Q: What does r2SCAN meta-GGA give for Ga2TeS2 [#109]?
A: The ε∞ (r2SCAN) is 5.83.

Q: What does r2SCAN meta-GGA give for Ag2ZnSiTeSe3 [#8]?
A: The ε∞ (r2SCAN) is 7.79.

Q: What does r2SCAN meta-GGA give for MgPo [F-43m]?
A: The ε∞ (r2SCAN) is 6.05.

Task: estimate the r2SCAN meta-GGA result for Sc4Ti3O12 [#2].
Answer: ε∞ (r2SCAN) 5.36

Task: estimate the r2SCAN meta-GGA result for Bi2OS2 [#129].
Answer: ε∞ (r2SCAN) 13.47

Task: estimate the r2SCAN meta-GGA result for Ti3GeO8 [I-42m].
Answer: ε∞ (r2SCAN) 6.58

Task: estimate the r2SCAN meta-GGA result for Al4SiO7 [Pmn21].
Answer: ε∞ (r2SCAN) 2.90

Task: estimate the r2SCAN meta-GGA result for KGaTe2 [#122].
Answer: ε∞ (r2SCAN) 6.00

Task: estimate the r2SCAN meta-GGA result for KBi5S8 [#8].
Answer: ε∞ (r2SCAN) 9.15

Q: What does r2SCAN meta-GGA give for NaAlTe2 [I4/mcm]?
A: The ε∞ (r2SCAN) is 6.62.

Task: estimate the r2SCAN meta-GGA result for Ag2HgGeSe4 [#82].
Answer: ε∞ (r2SCAN) 10.84

Task: estimate the r2SCAN meta-GGA result for CaHgO2 [R-3m].
Answer: ε∞ (r2SCAN) 3.97

Task: estimate the r2SCAN meta-GGA result for LiAgGa2Te4 [#82].
Answer: ε∞ (r2SCAN) 8.02

Q: What does r2SCAN meta-GGA give for GaTiTaO6 [Pna21]?
A: The ε∞ (r2SCAN) is 5.17.

Task: estimate the r2SCAN meta-GGA result for ordered CaTe0.25S0.75 [#160].
Answer: ε∞ (r2SCAN) 3.66

Q: What does r2SCAN meta-GGA give for beryllium telluride [#216]?
A: The ε∞ (r2SCAN) is 6.90.
Experimentally, it has an electronic permittivity of 6.9.

Q: What does r2SCAN meta-GGA give for high-temperature cubic perchlorate of potash?
A: The ε∞ (r2SCAN) is 2.04.

Task: estimate the r2SCAN meta-GGA result for Mg2ZnO3 [P-3m1].
Answer: ε∞ (r2SCAN) 3.46

Q: What does r2SCAN meta-GGA give for olivine-type Cd2GeO4 [Pnma]?
A: The ε∞ (r2SCAN) is 3.84.

Task: estimate the r2SCAN meta-GGA result for MgAs2O6 [P-31m].
Answer: ε∞ (r2SCAN) 3.45

Q: What does r2SCAN meta-GGA give for CaGe4O9 [#5]?
A: The ε∞ (r2SCAN) is 3.27.

Task: estimate the r2SCAN meta-GGA result for BaMg2O3 [Cmc21].
Answer: ε∞ (r2SCAN) 3.29

Q: What does r2SCAN meta-GGA give for ordered Mg0.8Zn0.2Se [#4]?
A: The ε∞ (r2SCAN) is 4.57.

Q: What does r2SCAN meta-GGA give for ordered Mg0.4Cd0.6Te0.2S0.8 [#119]?
A: The ε∞ (r2SCAN) is 5.18.